Crystal & Space group & System & experimental value & Method & Remark & Cell volume per atom [Å³ per atom] \\
\hline
TaNaAgLiTe4 & P222 & - & - & r²SCAN & - & 40.2 \\
SnPd3 & Fm-3m & - & SnPd3 (Pm-3m): volume 15.71 Å³/atom (diffraction) & BEEF-vdW & - & 16.9 \\
HgCd2Mg3Te6 & Cm & uniaxial strain ∥ [100]: -1.5% & - & r²SCAN & - & 34.4 \\
SnCr7 & Pm-3 & - & - & r²SCAN & - & 12.6 \\
Cd3SSe2 & P3m1 & - & - & r²SCAN & - & 27.7 \\
LaMg2As2 & P-3m1 & (0001) in-plane biaxial strain of +4.5% & - & PET-MAD-S 1.6 (machine-learned potential) & - & 25.5 \\
Al2ZnC & R-3m & - & - & MACE-MPA-0 (machine-learned potential) & - & 14.8 \\
TaCo2Pd & Pmmn & - & - & r²SCAN & - & 13.3 \\
Ni2PdPtFe6 & P4mm & - & - & GGA-PBEsol & - & 12.0 \\
Cr2V2C3 & C2/m & (001) in-plane biaxial strain of +1% & - & MACE-MPA-0 (machine-learned potential) & - & 9.6 \\
Cd3Zn2Te5 & Cm & -1.6% biaxial strain in the (100) plane & - & PET-OMAD-S (machine-learned potential) & - & 31.1 \\
UAsSe & I4/mmm & - & UAsSe (P4/nmm): volume 22.11 Å³/atom (diffraction) & DFT-LDA & - & 20.3 \\
Mn2Sr3O5 & Immm & - & - & GGA-PBEsol & - & 13.9 \\
Mn3Ge & Pm-3m & uniaxial strain ∥ [001]: +3% & - & PET-OMat-S (machine-learned potential) & - & 12.3 \\
Hf4Ru5In & P4/mmm & - & - & GGA-PBEsol & - & 16.5 \\
Cd2Zn4S3Se3 & P3m1 & - & - & PET-MAD-S 1.6+D3(BJ) (machine-learned potential) & - & 22.6 \\
RbGdS2 & P63/mmc & - & RbGdS2 (R-3m): volume 27.92 Å³/atom (293 K, diffraction) & r²SCAN & - & 28.0 \\
Mn4FeIr3 & I4/mmm & - & - & r²SCAN & - & 13.5 \\
Ti2CdC & R-3m & - & - & GGA-PBEsol & - & 14.5 \\
Ga3Co2Mg2 & C2/m & - & - & SevenNet-l3i5 (machine-learned potential) & - & 15.6 \\
Al2Co4MoTa & P4/mmm & (001) in-plane biaxial strain of +0.75% & - & GGA-PBEsol & - & 12.6 \\
BiAu3O6 & Cmmm & - & - & GGA-PBEsol & - & 13.7 \\
Zn4AuPt3 & P4/mmm & uniaxial strain ∥ [100]: +1% & - & MACE-MPA-0 (machine-learned potential) & - & 15.0 \\
AgLi2IrH6 & P-3m1 & -0.5% biaxial strain in the (0001) plane & - & AM05 & - & 10.4 \\
Y6AsBi3Sb2 & C2 & uniaxial strain ∥ [100]: -1.5% & - & PET-OMAD-S (machine-learned potential) & - & 28.4 \\
L21 AlNi2Cr & - & - & - & SevenNet-0 (machine-learned potential) & - & 12.1 \\
1T-SiTe2 & P-3m1 & +2.4% uniaxial strain along [1-100] & - & rVV10 & - & 28.8 \\
InAlGa6SrBa & Imm2 & (010) in-plane biaxial strain of +2% & - & r²SCAN & - & 23.5 \\
3R-MoS2 & - & - & volume 17.73 Å³/atom (diffraction) & HSE06+D3 & - & 17.6 \\
SnGe2Pb2 & Imm2 & - & - & SevenNet-0 (machine-learned potential) & doubtful: it relaxed to a cell whose proportions differ from the given one's by over 8% & 33.9 \\
Ga2NbZr3C2 & P-6m2 & - & - & MACE-MPA-0 (machine-learned potential) & - & 16.4 \\
SnPb3Se2Te2 & P4/mmm & uniaxial strain ∥ [110]: +1.5% & - & GFN1-xTB (tight binding) & - & 27.5 \\